Simulation summary

Calculations on As substituting for O (site 2 of 3) in Ruddlesden–Popper Sr3V2O7 (space group I4/mmm) (1 in 28) with DFT (r2SCAN) yield a spin polarization around the Fermi energy of 89.37 %, a net spin magnetic moment per cell of 6.996 μB and a maximum local spin moment of 1.049 μB.
Calculations on stannite-type Cu2HgGeTe4 with HSE12 yield a computed band gap of 0.59 eV.
Calculations on rubidium hexafluorohafnate(IV) (space group No. 164) with PET-MAD-S 1.6 (machine-learned potential) yield a formation energy per atom of -3.73 eV per atom.
Calculations on a (100) film of CuNiO2 (copper nickel oxide) (~7 Å thick, indexed on the ordered crystal's axes, outermost Cu replaced by Na) with DFT (PBEsol) yield a near-Fermi-level density of states (DOS, window half-width ≈ 0.2 eV) of 0.500 states/eV per atom, a spin polarization around the Fermi energy of -65.59 % and a maximum local spin moment of 0.512 μB.
Calculations on Tl2MnBr6 (thallium manganese bromide) (space group No. 225) with GAM yield a net magnetic moment μ of 0.34 μ_B/atom.
Calculations on Sc3GaO (space group P63/mmc) with DFT (r2SCAN) yield a unit-cell parameter a of 6.126 angstrom and a unit-cell parameter c of 5.100 angstrom.
Calculations on neutral O in an interstitial position (O_i) in IrCo3Si2 (iridium cobalt silicide) (space group No. 26) (24-atom supercell, referenced to the pure elements) with hybrid DFT (HSE06) (remark: doubtful: it includes the strain energy of another functional's geometry) yield a formation energy E_f of 2.10 eV.
Calculations on the (11-20) intermetallic FePd3 surface (space group No. 166) (8.2 Å slab) with MS-PBEl (remark: doubtful: it includes the strain energy of another functional's geometry) yield a surface energy σ of 1.78 J/m².
With TM, we obtain for TiRh5As (titanium rhodium arsenide) (space group No. 123) a near-Fermi-level density of states (DOS, window half-width ≈ 0.4 eV) of 0.787 states/eV per atom.
With DFT (r2SCAN), we obtain for a neutral Bi-on-Sc antisite (site 2 of 3) in Sc5BiTe4 (space group Immm) (30-atom cell, from the pure elements) a formation energy E_f of 2.91 eV.
With DFT (LDA), we obtain for MnFeSi2 (manganese iron silicide) (space group No. 225) a near-Fermi-level density of states (DOS, window half-width ≈ 0.4 eV) of 0.746 states/eV per atom.
Calculations on a neutral C antisite on the N site (CN) in Nb6C3N (space group No. 146) (40-atom supercell, referenced to the pure elements) with DFT (r2SCAN) yield a formation energy E_f of 1.30 eV.
Calculations on KRbCo4Se4 (potassium rubidium cobalt selenide) (space group No. 65) with AM05 yield a net magnetic moment μ of 0.35 μ_B/atom.
Calculations on a neutral vacancy on the O sublattice (VO) (site 2 of 5) in BaUSi2O8 (space group No. 63) (24-atom simulation cell) with DD-r²SCANH (remark: doubtful: differences from other cells or methods may come from unequal k-meshes, smearings or other settings) yield a maximum local spin moment of 1.317 μB.
Calculations on the (110) intermetallic CaLa3Pt2 surface (space group No. 26) (13.0 Å slab) with SG4 (remark: doubtful: it includes the strain energy of another functional's geometry) yield a surface energy σ of 0.90 J/m².
With DFT (r2SCAN), we obtain for yttrium platinum borocarbide (space group No. 139) a unit-cell parameter a of 3.779 angstrom and a unit-cell parameter c of 10.79 angstrom. In experiments on YPt2B2C (I4/mmm), a = 3.79, c = 10.71 Å.
Calculations on the (001) intermetallic Rh8Sn surface (space group No. 139) (5.8 Å slab) with r²SCAN+D3(BJ) yield a computed band gap of 0.00 eV.
Calculations on GaAl5P3Sb3 (space group No. 25) with HSEsol yield a computed band gap of 0.65 eV.
With hybrid DFT (HSE06), we obtain for Ni substituting for Sn in stannite Cu2CdSnSe4 (space group I-42m) (1 in 4) (remark: doubtful: it includes the strain energy of another functional's geometry) a substitution energy E_sub of 1.62 eV.
Calculations on Cl on the Se site (ClSe) (site 3 of 4) in GeSb4Se7 (space group No. 164) (substituted fraction x = 1/28) with MACE-MPA-0 (machine-learned potential) (remark: doubtful: it includes the strain energy of another functional's geometry) yield a substitution energy E_sub of -0.57 eV.
Calculations on Ca3MnCo2Ru3P6 (space group No. 22) with SOGGA11 (remark: doubtful: it includes the strain energy of another functional's geometry) yield a mixing energy relative to CaMnRuP2 and CaCoRuP2 in the I-4m2 structure of -16.47 meV per atom.
With SG4, we obtain for Sb on the S site (SbS) (site 2 of 4) in In7GaSe4S4 (space group No. 156) (substituted fraction x = 1/12) a computed energy of the lowest unoccupied state relative to the highest occupied state of 0.000 eV.
Calculations on hexagonal gadolinium sesquioxide with HISS yield a computed width of the largest electronic gap close to EF of 5.953 eV, a computed energy of the lowest unoccupied state relative to the highest occupied state of 5.953 eV and a maximum local spin moment of 6.917 μB. As measured, Gd2O3 (Ia-3) has a band gap of 5.3 eV (approximate).
Calculations on K2Cd2SSe2 (space group No. 12) with DFT (PBEsol) yield an atomic volume of 29.1 Å^3/atom.
With hybrid DFT (HSE06), we obtain for the (0001) face of SnGe (tin germanide) (space group No. 194) (H-terminated 7.1 Å slab) a VBM depth below vacuum of 4.87 eV.
With hybrid DFT (HSE06), we obtain for the (100) face of orthorhombic calcium ferrate(IV) (5.3 Å slab) (remark: doubtful: it includes the strain energy of another functional's geometry) a surface energy σ of 0.67 J/m².
Calculations on P on the S site (PS) (next to 3 Hf and 3 Sc) in Sc3HfC2S2 (space group No. 156) (substituted fraction x = 1/8) with hybrid DFT (HSE06) yield a substitution energy E_sub of 1.20 eV.
With PET-MAD-S 1.6 (machine-learned potential), we obtain for Bi on the Mo site (BiMo) (next to 6 S) in TiMoS3Te (space group No. 156) (substituted fraction x = 1/6) (remark: doubtful: it includes the strain energy of another functional's geometry) a substitution energy E_sub of 3.80 eV.
With DFT (r2SCAN), we obtain for Li4Y3LuPt4Ge4 (space group P-43m) (remark: doubtful: the cell isn't fully relaxed) a formation energy per atom of -0.92 eV per atom.
With DFT (r2SCAN), we obtain for the (11-20) surface of Mg2Ag3In (space group P-3m1) (9.4 Å film) a work function of 4.10 eV.
Calculations on FeIn2Se4 (space group I-42m) with PET-OMat-S (machine-learned potential) yield a bulk modulus K of 27 GPa.
With vdW-DF-C09, we obtain for intermetallic MnCo4Al5 (space group No. 123) a net magnetic moment μ of 0.18 μ_B/atom.